At the DFT-r2SCAN level, Y₃GaN [Pm3̄m, cubic] shows a lattice parameter along the a axis of 4.737 Å, a ρ_calc of 5.476 g/cm^3, a mean nearest-neighbor separation of 2.565 Å and a mean bond length at the Ga site for 12-fold coordination of 3.349 Å.
According to DFT-r2SCAN, VRuPt₂ [P4/mmm, tetragonal] (remark: doubtful) has a lattice parameter along the a axis of 3.793 Å, a lattice parameter c of 3.956 Å, a ρ_calc of 15.82 g/cm^3, a mean nearest-neighbor separation of 2.682 Å and a mean bond length at the Pt site for 12-fold coordination of 2.721 Å.
According to DFT-r2SCAN, beta-B2O3 [Cmc21] has a lattice parameter along the a axis of 7.809 Å, a b-axis lattice constant of 4.618 Å, a lattice parameter c of 4.132 Å, a ρ_calc of 3.103 g/cm^3 and a mean nearest-neighbor separation of 1.424 Å. As measured, it has a = 7.804 Å (powder X-ray diffraction, on the paper's own axes) and a density of 3.11 g/cm³ (B2O3-II).
At the DFT-r2SCAN level, Ca2O2Cl3 [C2/m] shows a lattice parameter along the a axis of 12.40 Å, a b-axis lattice constant of 4.038 Å, a lattice parameter c of 6.179 Å, a ρ_calc of 2.372 g/cm^3, a mean nearest-neighbor separation of 2.239 Å and a β angle of the conventional unit cell of 98.70 °.
According to DFT-r2SCAN, In2TeS4 [I4/m] has a lattice parameter along the a axis of 7.420 Å, a lattice parameter c of 6.797 Å, a ρ_calc of 4.309 g/cm^3, a mean nearest-neighbor separation of 2.529 Å and a mean bond length at the In site for 4-fold coordination of 2.499 Å.
At the DFT-r2SCAN level, MgPd₅ [Cmmm, orthorhombic] shows a lattice parameter along the a axis of 3.860 Å, a b-axis lattice constant of 11.87 Å, a lattice parameter c of 3.943 Å, a ρ_calc of 10.23 g/cm^3, a mean nearest-neighbor separation of 2.758 Å and a shortest center-to-vertex distance in the Pd coordination polyhedron of 2.756 Å.
According to DFT-r2SCAN, layered lithium niobite ([112̄0] axis strained uniaxially by +1%) has a lattice parameter along the a axis of 2.904 Å, a lattice parameter c of 10.40 Å, a ρ_calc of 5.724 g/cm^3, a mean nearest-neighbor separation of 2.107 Å, a shortest center-to-vertex distance in the O coordination polyhedron of 2.099 Å and a first-shell O bond distance (max.) of 2.143 Å. When unstrained LiNbO2 (P63/mmc) is measured, a = 2.921, c = 10.459 Å (diffraction).
At the DFT-PBEsol level, V₃Mo [C2/m, monoclinic] shows a lattice parameter along the a axis of 5.195 Å, a b-axis lattice constant of 8.483 Å, a lattice parameter c of 3.005 Å, a ρ_calc of 7.646 g/cm^3, a mean nearest-neighbor separation of 2.576 Å and a mean bond length at the V site for 8-fold coordination of 2.604 Å.
According to DFT-r2SCAN, YSc₅WO₁₂ [P1, triclinic] (-1% equibiaxial strain in (001)) has a lattice parameter along the a axis of 5.999 Å, a b-axis lattice constant of 6.092 Å, a lattice parameter c of 6.272 Å, a ρ_calc of 5.204 g/cm^3, a mean nearest-neighbor separation of 1.999 Å and a shortest center-to-vertex distance in the O coordination polyhedron of 1.897 Å.
According to DFT-r2SCAN, Ti₅Pd [Cmmm, orthorhombic] ([100] axis strained uniaxially by +1%) has a lattice parameter along the a axis of 4.454 Å, a b-axis lattice constant of 13.83 Å, a lattice parameter c of 3.215 Å, a ρ_calc of 5.799 g/cm^3, a mean nearest-neighbor separation of 2.733 Å and a shortest center-to-vertex distance in the Pd coordination polyhedron of 2.710 Å.
At the DFT-PBEsol level, ZrAl2Si [I4/mmm] shows a lattice parameter along the a axis of 3.825 Å, a lattice parameter c of 8.990 Å, a ρ_calc of 4.375 g/cm^3 and a mean nearest-neighbor separation of 2.705 Å.
At the DFT-r2SCAN level, InGa₂P₂As [I4̄m2, tetragonal] (at p = 0.5 GPa) shows a lattice parameter along the a axis of 3.993 Å, a lattice parameter c of 17.06 Å, a ρ_calc of 4.774 g/cm^3, a mean nearest-neighbor separation of 2.419 Å, a shortest center-to-vertex distance in the In coordination polyhedron of 2.527 Å and a first-shell In bond distance (max.) of 2.527 Å.